With PBEsol+SOC, we obtain for Mg₅SeTe₄ (I-4m2) (-3% biaxial strain parallel to (001), zero out-of-plane strain) an energy relative to the unstrained structure of 15.59 meV atom⁻¹ and an average in-plane stress (σxx + σyy)/2 (tensile > 0) of -2.781 GPa.
With HSE06, we obtain for InSbV₂O₈ (P2) (cell parameters taken from BiSbV₂O₈) (remark: without LO-TO splitting) a highest-frequency Γ mode without LO–TO splitting of 954 cm-1.
With r²SCAN, we obtain for Zn₂Ba₃ (P-3m1) a phonon contribution to the basal-plane electrical resistivity at 300 K of 132.4 micro-ohm cm, a c-axis electron-phonon resistivity at 300 K of 140.8 micro-ohm cm, a λe-ph of 1.051 and an electron mean free path at 300 K of 1.598 nm.
With r²SCAN, we obtain for Pd₂SrGeP (I4mm) an a of 4.328 Å, a cell parameter along the c axis of 9.988 Å, a calculated density of 7.173 g/cm^3 and an average nearest-neighbor distance of 2.622 Å.
With HSE12s, we obtain for Sc₃S₄ (C2/m) an atomic volume of 20.0 Å^3/atom.
With vdW-DF-C09, we obtain for BaSr5SSe3Te2 (Cm) a computed band gap Eg of 2.07 eV.
Calculations on InSrNaF₆ (P312) (2.5 GPa) with HSE06+BSE yield an EB of the lowest-lying direct exciton of 2.222 eV, a lowest optically allowed excitonic transition energy of 5.784 eV and a BSE refractive index at 589 nm of 1.516.
Calculations on NiAs-type AlAs (P63/mmc) with rSCAN (remark: doubtful) yield a D(E) averaged from about 0.4 eV below to about 0.4 eV above EF of 0.221 states/eV per atom.
Calculations on ZrCdAg₂S₄ (I-42m) (-0.5% biaxial strain parallel to (100)) with r²SCAN yield an energy relative to the unstrained structure of 0.136 meV atom⁻¹ and an average in-plane stress (σxx + σyy)/2 (tensile > 0) of -0.177 GPa.
Calculations on TiBi₂PbO₆ (R3) with MACE-MPA-0 (machine-learned potential) yield a B0 of 64 GPa.
With PBEsol, we obtain for LaTaO₄ (lanthanum tantalate) (P2/c) an atomic volume of 13.5 Å^3/atom. In experiments on LaTaO4 (Cmc21), the volume is 13.63 Å³/atom (diffraction).
With SOGGA, we obtain for cinnabar (HgS) (P3221) (+2% biaxial strain in the (0001) plane) a computed Eg (direct) of 1.509 eV. In experiments on unstrained HgS (cinnabar (alpha), P3121), the band gap is 2.1 eV (direct).